Simulation summary

DFT-PBE gives Ga4Sb3As in Cm a mean Sb-site bond distance (CN = 4) of 2.673 Å.
rigid-ion Morse (force field) gives Ba2ZrTiO6 in P4/mmm a B0 of 171 GPa.
DFT-r2SCAN predicts that a sheet of Ca2CuO2Br2 (+1.6% biaxial strain in its plane) has an electronic density of states near the Fermi level (within about 0.2 eV) of 0.128 states/eV per atom, an elastic strain energy of 5.969 meV/atom and a mean normal membrane stress (tension positive) of 2.725 N/m.
PET-OMAD-S (machine-learned potential) gives Sc4AlN5 in I4/mmm (remark: without LO-TO splitting) an ω_max(Γ) of 769 cm^-1.
rVV10 gives PbCdO2 in P4/mmm a calculated band gap of 0.00 eV.
DFT-PBE predicts that SnWS2Se2 in P3m1 has an electronic density of states near the Fermi level (within about 0.2 eV) of 0.245 states/eV per atom.
SevenNet-0+D3(BJ) (machine-learned potential) predicts that KLaTi2O6 in Amm2 has a volume per atom of 12.0 Å³ per atom.
DFT-r2SCAN gives PtSn4 in Ccce an electronic density of states near the Fermi level (within about 0.2 eV) of 0.284 states/eV per atom.
DFT (LDA) predicts that SnVS2Se2 in P-6m2 has an electronic density of states near the Fermi level (within about 0.2 eV) of 0.401 states/eV per atom, a spin polarization P close to the Fermi level of -47.35 % and a largest atomic spin magnetic moment of 0.716 μ_B.
DFT-PBE predicts that Pt4TiSi3 in Pm has an electronic density of states near the Fermi level (within about 0.2 eV) of 0.350 states/eV per atom.
BLYP gives Ta in Im-3m (at 2 GPa) a C44 of 52.91 GPa, a Voigt-Reuss-Hill Poisson ratio ν_VRH of 0.378, a longitudinal sound speed in the polycrystalline material of 4.047 km/s, a transverse wave speed cT in a polycrystalline solid of 1.790 km/s and a Debye temperature derived from elastic moduli of 226.8 K. Experiment gives Ta (Im-3m) at ambient pressure a longitudinal speed of sound of 4.1 km/s (polycrystal, 293 K), a transverse speed of sound of 2036 m/s (293 K) and a Debye temperature of 230 K (calorimetric, low temperature). Experiment gives Ta (bcc, Im-3m) at ambient pressure a Poisson's ratio of 0.342 (298 K). Experiment gives Ta (cubic, Im-3m) at ambient pressure a C44 of 82.55 GPa (single crystal, 298 K).
PET-OMat-S (machine-learned potential) predicts that BiFeO2S in P4mm (ε_[110] = +4.5%, uniaxial) has an elastic strain energy of 16.84 meV/atom and an applied uniaxial stress (σ > 0 for tension) of 6.607 GPa.
PET-OMat-S (machine-learned potential) predicts that NdPt3 in Pm-3m has a volume per atom of 18.5 Å³ per atom. As measured, it has a volume of 16.72 Å³/atom (diffraction).
rigid-ion Morse (force field) predicts that Li8TiO6 in R-3 has a volume per atom of 8.5 Å³ per atom.
DFT (LDA) predicts that Mg2PdZn in P4/mmm (ε_[110] = -3%, uniaxial) has a volume per atom of 15.6 Å³ per atom.
PBE+D3(BJ) predicts that Hf2SSe2Te in Cm (ε_[001] = +2.4%, uniaxial) has a length of lattice vector a of 25.52 Å, a lattice parameter b of 3.716 Å, a cell length c of 6.607 Å, a volumetric mass density of 7.343 g/cc, a mean nearest-neighbour distance of 2.660 Å and a shortest S–X distance (X in the first shell) of 2.533 Å.
DFT-PBEsol gives MgOsO3 in R-3 a volumetric mass density of 8.525 g/cc, a mean nearest-neighbour distance of 1.980 Å, a cell length c of 15.13 Å and a mean Os-site bond distance (CN = 6) of 2.018 Å.
mBJ gives Li2VBiO6 in R3 (remark: doubtful) an average electron effective mass of 1.06 mₑ.
DFT-PBE predicts that MoTaN2 in Pnnm has a volumetric mass density of 12.09 g/cc, a mean nearest-neighbour distance of 2.203 Å, a length of lattice vector a of 4.961 Å, a lattice parameter b of 5.775 Å, a cell length c of 2.924 Å and a mean Ta-site bond distance (CN = 6) of 2.208 Å.
DFT-PBE predicts that ZrSn3S8 in R-3m (-2% uniaxial strain along [0001]) has a volume per atom of 24.1 Å³ per atom.
PET-OMat-S (machine-learned potential) predicts that Y2PdInSn4 in P4/mmm has a volume per atom of 24.1 Å³ per atom.
revPBE gives GeSiO4 in Cmmm a volume per atom of 9.0 Å³ per atom.
PBE+D3(BJ) predicts that Mo4S3Se2Te3 in Pm (under biaxial strain of +1% in the (001) plane) has a volume per atom of 20.8 Å³ per atom.
DFT-PBE predicts that Sr2VNbO6 in P4/mmm (-2.25% biaxial strain in the (001) plane, other dimensions held) has a magnetic moment of 0.16 Bohr magnetons per atom.